DFT results

At the r²SCAN level, KLaTiReO6 in P42/mmc shows a maximum on-site magnetic moment of 1.15 μ_B, a net magnetization of 0.00 T, a Fermi-level spin polarization magnitude of 0.0 % and an energy of the lowest non-ferromagnetic order relative to the ferromagnetic state of -188 meV per magnetic atom.

According to r²SCAN, Cu₂VO₃(PO₄) in #8 has a maximum on-site magnetic moment of 0.68 μ_B, a net magnetization of 0.00 T and an energy of the lowest non-ferromagnetic order relative to the ferromagnetic state of -9.2 meV per magnetic atom.

At the r²SCAN level, UCoSi in #62 (remark: the magnetic order is undecided) shows a maximum on-site magnetic moment of 1.81 μ_B, a net magnetization of 0.00 T and a Fermi-level spin polarization magnitude of 0.0 %.

At the HSE06 level, LiCrTcO₄ in #36 shows a maximum on-site magnetic moment of 2.50 μ_B and a net magnetization of 0.00 T.

According to r²SCAN, Ba₂CoSbO₆ in #12 has a maximum on-site magnetic moment of 2.89 μ_B, a net magnetization of 0.00 T and an energy of the lowest non-ferromagnetic order relative to the ferromagnetic state of -29 meV per magnetic atom.

According to r2SCAN+rVV10, VOF in #29 has a maximum on-site magnetic moment of 1.53 μ_B, a net magnetization of 0.73 T and an energy of the lowest non-ferromagnetic order relative to the ferromagnetic state of 4 meV per magnetic atom.

According to r2SCAN+rVV10, K₄CrSe₂Cl₃ in #194 (remark: the magnetic order is undecided) has a maximum on-site magnetic moment of 3.11 μ_B, a net magnetization of 0.13 T and an energy of the lowest non-ferromagnetic order relative to the ferromagnetic state of 0.0 meV per magnetic atom.

According to r2SCAN+U, NaLiV₂O₄ in #12 has a maximum on-site magnetic moment of 1.50 μ_B, a net magnetization of 0.00 T and an energy of the lowest non-ferromagnetic order relative to the ferromagnetic state of -48 meV per magnetic atom.

According to PBE, CoCr₂O₅ in #15 has a maximum on-site magnetic moment of 1.94 μ_B, a net magnetization of 0.76 T, a Fermi-level spin polarization magnitude of 100 % and an energy of the lowest non-ferromagnetic order relative to the ferromagnetic state of 25 meV per magnetic atom.

According to r²SCAN, BaFeCoAs₂ in #119 has a maximum on-site magnetic moment of 2.88 μ_B, a net magnetization of 0.00 T and a Fermi-level spin polarization magnitude of 0.0 %.

According to r²SCAN, Ag₂CoF₅ in #15 has a maximum on-site magnetic moment of 2.99 μ_B, a net magnetization of 0.00 T and an energy of the lowest non-ferromagnetic order relative to the ferromagnetic state of -53 meV per magnetic atom.

According to r2SCAN+rVV10, NiMnI in P-3m1 (remark: the magnetic order is undecided) has a maximum on-site magnetic moment of 4.10 μ_B, a net magnetization of 0.89 T, a Fermi-level spin polarization magnitude of 100 % and an energy of the lowest non-ferromagnetic order relative to the ferromagnetic state of -0.2 meV per magnetic atom.

According to r²SCAN, EuIrGe₂ in #63 has a maximum on-site magnetic moment of 6.74 μ_B, a net magnetization of 0.00 T, a Fermi-level spin polarization magnitude of 0.0 % and an energy of the lowest non-ferromagnetic order relative to the ferromagnetic state of -1 meV per magnetic atom.

At the r²SCAN level, Fe₈CoGa in #83 shows a maximum on-site magnetic moment of 2.82 μ_B, a net magnetization of 2.24 T, a Fermi-level spin polarization magnitude of 28 % and an energy of the lowest non-ferromagnetic order relative to the ferromagnetic state of 156 meV per magnetic atom.

According to PBE, Rb₂BaVI₆ in #14 has a maximum on-site magnetic moment of 2.64 μ_B, a net magnetization of 0.00 T and an energy of the lowest non-ferromagnetic order relative to the ferromagnetic state of 0.0 meV per magnetic atom.

At the r²SCAN level, GdNiIr₄ in #187 shows a maximum on-site magnetic moment of 7.03 μ_B, a net magnetization of 0.81 T, a Fermi-level spin polarization magnitude of 3 % and an energy of the lowest non-ferromagnetic order relative to the ferromagnetic state of 2 meV per magnetic atom.

At the r²SCAN level, Eu₂(SO₄)F₂ in #5 (remark: the magnetic order is undecided) shows a maximum on-site magnetic moment of 6.78 μ_B, a net magnetization of 1.23 T and an energy of the lowest non-ferromagnetic order relative to the ferromagnetic state of 0.0 meV per magnetic atom.

According to r²SCAN, NiBe₉ in #160 has a maximum on-site magnetic moment of 0.29 μ_B, a net magnetization of 0.00 T, a Fermi-level spin polarization magnitude of 0.0 % and an energy of the lowest non-ferromagnetic order relative to the ferromagnetic state of -1 meV per magnetic atom.

According to PBE, Ce3InN in Pm-3m has a maximum on-site magnetic moment of 0.65 μ_B, a net magnetization of 0.23 T, a Fermi-level spin polarization magnitude of 25 % and an energy of the lowest non-ferromagnetic order relative to the ferromagnetic state of 25 meV per magnetic atom.

At the r²SCAN level, Eu₂GeS₄ in #4 shows a maximum on-site magnetic moment of 6.85 μ_B, a net magnetization of 0.90 T and an energy of the lowest non-ferromagnetic order relative to the ferromagnetic state of 2 meV per magnetic atom.

At the r²SCAN level, EuNi₅As₃ in #63 (remark: the magnetic order is undecided) shows a maximum on-site magnetic moment of 6.76 μ_B, a net magnetization of 0.00 T, a Fermi-level spin polarization magnitude of 0.0 % and an energy of the lowest non-ferromagnetic order relative to the ferromagnetic state of 0.0 meV per magnetic atom. When it is measured, the saturation moment per atom is 0.81 μB (orthorhombic LaCo5P3-type, in a saturating field, isothermal magnetisation).

According to r2SCAN+U, Cr₂VO₇ in #2 (remark: the magnetic order is undecided) has a maximum on-site magnetic moment of 2.30 μ_B, a net magnetization of 0.00 T and an energy of the lowest non-ferromagnetic order relative to the ferromagnetic state of -10 meV per magnetic atom.

At the r²SCAN level, CrRuP in #62 shows a maximum on-site magnetic moment of 3.01 μ_B, a net magnetization of 0.00 T and an energy of the lowest non-ferromagnetic order relative to the ferromagnetic state of -265 meV per magnetic atom.

According to r²SCAN, CrNiRh in Ama2 has a maximum on-site magnetic moment of 2.46 μ_B, a net magnetization of 0.00 T, a Fermi-level spin polarization magnitude of 0.0 % and an energy of the lowest non-ferromagnetic order relative to the ferromagnetic state of -205.7 meV per magnetic atom.